{"compound": "CsNaTeBr4Cl2", "space_group": "C2", "method": "HSE12", "lowest optical phonon at the zone centre (negative if imaginary) [cm⁻¹]": 17.48}
{"compound": "SrCaS2", "space_group": "P4/mmm", "system": "+1.5% biaxial strain in the (001) plane", "method": "r2SCAN+D3(BJ)", "theoretical band gap [eV]": 2.84}
{"compound": "Ag5Sn", "space_group": "C2", "system": "-3% biaxial strain in the (100) plane, other dimensions held", "method": "PET-MAD-S 1.6 (machine-learned potential)", "remark": "without LO-TO splitting", "highest zone-center phonon frequency [cm-1]": 185}
{"compound": "CaH4O2Br2", "space_group": "C2/m", "method": "evGW@r2SCAN", "theoretical band gap [eV]": 8.79}
{"compound": "CaNbNO2", "space_group": "P4mm", "method": "r²SCAN", "volume [Å³/atom]": 13.7}
{"compound": "SnSTe", "space_group": "C2/m", "system": "+0.8% biaxial strain in the (100) plane", "method": "r2SCAN+rVV10", "density of states within about 0.2 eV of the Fermi level [states/eV per atom]": 0.155, "energy relative to the unstrained cell [meV/atom]": 1.134, "mean in-plane stress, positive in tension [GPa]": 0.812}
{"compound": "PtAu2Zn", "space_group": "P4/mmm", "method": "PBEsol", "lowest optical phonon at the zone centre (negative if imaginary) [cm⁻¹]": 86.19, "resistivity from phonons at 300 K (in the basal plane) [μΩ cm]": 8.032, "resistivity from phonons at 300 K (along c) [μΩ cm]": 18.53, "electron-phonon coupling constant λ": 0.181, "electrons' mean free path at 300 K [nm]": 22.30}
{"compound": "Ba2CeRuO6", "space_group": "Fm-3m", "method": "vdW-DF-cx+U", "net magnetic moment [μB/atom]": 0.20}
{"compound": "Hf2ZrS4Se2", "space_group": "Cm", "method": "MACE-MPA-0+D3(BJ) (machine-learned potential)", "bulk modulus [GPa]": 39}
{"compound": "OsAlCl6", "space_group": "R-3m", "method": "PBEsol", "remark": "not the ground state", "volume [Å³/atom]": 33.5}
{"compound": "InGa3As3N", "space_group": "Pm", "system": "+1.2% uniaxial strain along [001]", "method": "PET-MAD-S 1.6 (machine-learned potential)", "lowest optical phonon at the zone centre (negative if imaginary) [cm⁻¹]": 60.80}
{"compound": "Ti2Zr4B3C", "space_group": "C2", "system": "on the lattice of Hf2Zr4B3C", "method": "PBEsol", "lowest optical phonon at the zone centre (negative if imaginary) [cm⁻¹]": 143.4}
{"compound": "LiBaAs", "space_group": "P4/nmm", "method": "r²SCAN", "formation energy [eV/atom]": -1.19}
{"compound": "K4H3F", "space_group": "I4/mmm", "method": "PBEsol", "volume [Å³/atom]": 20.9}
{"compound": "LiAgCdSiSe3Te", "space_group": "P1", "method": "PBEsol", "hole mass (harmonic mean over directions) [m_e]": 0.821, "shear modulus (Hill average) [GPa]": 14.78, "Young's modulus (Hill average) [GPa]": 39.65, "Poisson's ratio (Hill average)": 0.342, "longitudinal speed of sound in a polycrystal [km/s]": 3.486}
{"compound": "Nb2TaMo3", "space_group": "P4mm", "method": "PET-OMat-S (machine-learned potential)", "lowest optical phonon at the zone centre (negative if imaginary) [cm⁻¹]": 74.17}
{"compound": "Pt3Cu2Ge", "space_group": "Cmmm", "system": "on the lattice of Ni3Cu2Ge", "method": "r²SCAN", "theoretical band gap [eV]": 0.00}
{"compound": "Zn2SeTe", "space_group": "P-4m2", "method": "PBEsol", "formation energy [eV/atom]": -0.51}
{"compound": "barium silicide (BaSi2)", "space_group": "P4_332", "system": "+2% biaxial strain in the (111) plane", "method": "mBJ", "theoretical smallest direct gap [eV]": 0.347, "expt.": "BaSi2 (Pnma): smallest direct gap 1.39 eV (film, 500 nm, 295 K, direct absorption edge from photocurrent spectrum)"}
{"compound": "Ti2Rh", "space_group": "I4/mmm", "system": "-1.2% biaxial strain in the (001) plane", "method": "HISS", "volume [Å³/atom]": 14.8}
{"compound": "LaNiGe2Si", "space_group": "I4mm", "method": "MACE-MPA-0 (machine-learned potential)", "elastic constant C44 [GPa]": 61.83, "Poisson's ratio (Hill average)": 0.277, "longitudinal speed of sound in a polycrystal [km/s]": 4.980, "transverse speed of sound in a polycrystal [km/s]": 2.766, "elastic Debye temperature [K]": 346.5}
{"compound": "Co4Ni5", "space_group": "I4/mmm", "method": "PBEsol", "transverse speed of sound in a polycrystal [km/s]": 3.588, "elastic Debye temperature [K]": 545.9}
{"compound": "Al2TeSSe", "space_group": "Cc", "method": "r²SCAN", "remark": "doubtful: two programs disagree under PBEsol", "volume [Å³/atom]": 28.8}
{"compound": "AlCoRhNi", "space_group": "Pmmm", "method": "HSE06", "remark": "doubtful: it relaxed to a cell whose proportions differ from the given one's by over 8%", "lowest optical phonon at the zone centre (negative if imaginary) [cm⁻¹]": 158.7}
{"compound": "MgCdZn3S5", "space_group": "R3m", "method": "r²SCAN", "bulk modulus [GPa]": 69}
{"compound": "Zr4CuAg", "space_group": "P4/mmm", "system": "on the lattice of Zr4AuAg", "method": "rMS-RPBEl", "density of states within about 0.2 eV of the Fermi level [states/eV per atom]": 0.644}
{"compound": "VSn", "space_group": "P2_13", "method": "r²SCAN", "remark": "doubtful", "electron-phonon coupling constant λ": 0.481, "electrons' mean free path at 300 K [nm]": 3.253}
{"compound": "BaCaBiF", "space_group": "P4/nmm", "method": "HSE06", "theoretical band gap [eV]": 1.54}
{"compound": "thortveitite-type scandium digermanate", "system": "-1.5% biaxial strain in the (100) plane", "method": "r²SCAN", "volume [Å³/atom]": 12.3}
{"compound": "NbGa", "space_group": "Cmcm", "method": "r²SCAN", "electron-phonon coupling constant λ": 0.186, "electrons' mean free path at 300 K [nm]": 13.51}
{"compound": "Zn2OS", "space_group": "I-42d", "system": "-2.4% biaxial strain in the (100) plane", "method": "HSE06", "theoretical band gap [eV]": 2.58, "expt.": "ZnO0.5S0.5 (alloy): band gap 2.6 eV (film)"}
{"compound": "germanium monoselenide (GeSe)", "space_group": "R-3m", "method": "HSE06", "theoretical band gap [eV]": 0.22, "expt.": "GeSe (orthorhombic, Pnma): band gap 1.16 eV"}